Formula & Space group & System & Method & Remark & Result & experimental value \\
\hline
L12 Ni3Pt & Pm-3m & - & LAK & - & magnetization M 0.77 Bohr magnetons per atom & saturation moment per atom 0.415 μB (Cu3Au type, 0 K, ordered state) \\
Sr₂MnSbO₆ & I4/mmm & - & PBE+U & - & lattice parameter a 5.595 angstrom; c lattice constant 8.312 angstrom & - \\
CdSnO₂ & P4mm & - & TPSS & doubtful: it includes the strain energy of another functional's geometry & formation energy -1.03 eV atom⁻¹ & - \\
CoRh₂CuAl₈ & Cmmm & - & MACE-MPA-0 (machine-learned potential) & without LO-TO splitting & highest-frequency Γ mode without LO–TO splitting 376 cm^-1 & - \\
PtS₂ & - & two-dimensional (2D) nanosheet & DFT-HSE06 & - & ionization energy 7.04 eV & - \\
Ti₅Mo₂C₃N₄ & Cm & - & MACE-MPA-0 (machine-learned potential) & without LO-TO splitting & highest-frequency Γ mode without LO–TO splitting 637 cm^-1 & - \\
Pt₃Cd₄ & C2/m & biaxial ε_∥ = -1%, (001) plane & PET-OMat-S (machine-learned potential) & - & mean atomic volume 20.8 Å³ per atom & - \\
Ca4ZnO5 & I4/m & - & MACE-MPA-0 (machine-learned potential) & - & mean atomic volume 13.3 Å³ per atom & - \\
InPbTe & R3̄m & at 1.5 GPa & rev-vdW-DF2 & - & electronic density of states near the Fermi level (within about 0.2 eV) 0.213 states/eV per atom & - \\
Ga₃P₂N & Cmc2₁ & +2.4% axial strain in the [001] direction & DFT-PBEsol & - & longest Ga–neighbour distance in the first coordination sphere 2.033 angstrom; mean transverse strain ε_trans -0.385 % & - \\
Ga3AlP4 & P-4m2 & - & DFT-r2SCAN & - & mean atomic volume 20.3 Å³ per atom & - \\
Ge3Si7 & Cm & - & DFT-PBE & - & d_min(Si–first shell) 2.369 angstrom; longest Si–neighbour distance in the first coordination sphere 2.434 angstrom & - \\
AlVTe₄ & - & two-dimensional (2D) nanosheet & DFT-PBEsol & not the ground state & E_vac − E_F 4.93 eV & - \\
Au2Na3Ag3Se4 & Cm & - & DFT-PBE & - & CBM effective mass 0.45 m_0 & - \\
Li₂CuGe & F4̄3m & - & MACE-MPA-0 (machine-learned potential) & - & mean atomic volume 13.4 Å³ per atom & - \\
Ga₂Al₄PAs₅ & P3m1 & +2.4% shear deformation between [0001] and [11̄00] & PBEsol+D3(BJ) & - & calculated E_gap 1.12 eV & - \\
Zn₂GaIn₃O₈ & R3̄m & - & DFT-PBEsol & - & lowest Γ-point phonon frequency excluding acoustic modes (imaginary reported as negative) 78.16 cm^-1; mean clamped-ion dielectric constant 4.661; static refractive index n(0) averaged over directions 2.159 & - \\
ZrMoN₂ & P6̄m2 & - & WC & - & electronic density of states near the Fermi level (within about 0.2 eV) 0.417 states/eV per atom; mean carrier speed at the Fermi energy 4.686 10⁵ m/s & - \\
MgZnSSe & R3m & - & DFT-PBEsol & - & CBM effective mass 0.15 m_0 & - \\
antiperovskite Cr₃GaN & - & biaxial ε_∥ = -3.6%, (001) plane & DFT-r2SCAN & - & electronic density of states near the Fermi level (within about 0.2 eV) 0.846 states/eV per atom; strain energy E_s 57.75 meV/atom; ⟨σ_∥⟩ (tension positive) -25.40 GPa & - \\
tetragonal ZrO₂ & - & biaxial ε_∥ = -1%, (110) plane & DFT-r2SCAN & - & calculated E_gap 4.62 eV & unstrained ZrO2 (tetragonal, P42/nmc): band gap 5.8 eV \\
Ga₅AlN₆ & P31m & biaxial ε_∥ = +1.5%, (0001) plane & WC & - & calculated smallest valence-to-conduction band gap at the same k-point 2.096 eV & - \\
B2 AlRu & Pm-3m & - & DFT-PBEsol & - & bulk modulus 219 GPa & bulk modulus 208 GPa (polycrystal, experimental column of Table 8) \\
PbGeO₃ & Cm & +1% axial strain in the [100] direction & PET-OMAD-S (machine-learned potential) & - & mean atomic volume 15.3 Å³ per atom & unstrained PbGeO3 (R-3): volume 17.08 Å³/atom (293 K, diffraction) \\
rock-salt VN & Fm3̄m & - & MS2 & - & electronic density of states near the Fermi level (within about 0.2 eV) 0.782 states/eV per atom & - \\
Rb₂Sn₂O₃ & R3̄m & biaxial ε_∥ = +0.5%, (0001) plane & AM05 & - & calculated E_gap 1.31 eV & - \\
ordered Sn₀.₁₂₅Si₀.₈₇₅ & I4̄2m & using the GeSi₇ cell parameters & HSE06@PBE & - & calculated smallest valence-to-conduction band gap at the same k-point 1.058 eV & - \\
Zr₂CN & P4/mmm & - & DFT-PBEsol & - & lattice parameter a 3.263 angstrom; c lattice constant 4.611 angstrom; density ρ 7.050 g/cc; mean nearest-neighbour (NN) spacing 2.306 angstrom & - \\
InGaAlP₃ & Imm2 & - & PBEsol+D3(BJ) & - & directionally averaged hole effective mass (harmonic mean) 0.233 m_0 & - \\
Sn2Ga2S5 & P-3m1 & - & DFT-r2SCAN & doubtful: it includes the strain energy of another functional's geometry & formation energy -0.49 eV atom⁻¹ & - \\
Ag₃Zn₃CdSn & Pmm2 & (100)-plane biaxial strain: +1.6%, cell clamped out of plane & DFT-PBEsol & doubtful: the k-mesh, or the interpolation on it, may be too coarse & electronic density of states near the Fermi level (within about 0.2 eV) 0.310 states/eV per atom & - \\
ScSn₂NbO₆ & P4/mmm & - & DFT-HSE06 & - & calculated smallest valence-to-conduction band gap at the same k-point 1.919 eV & - \\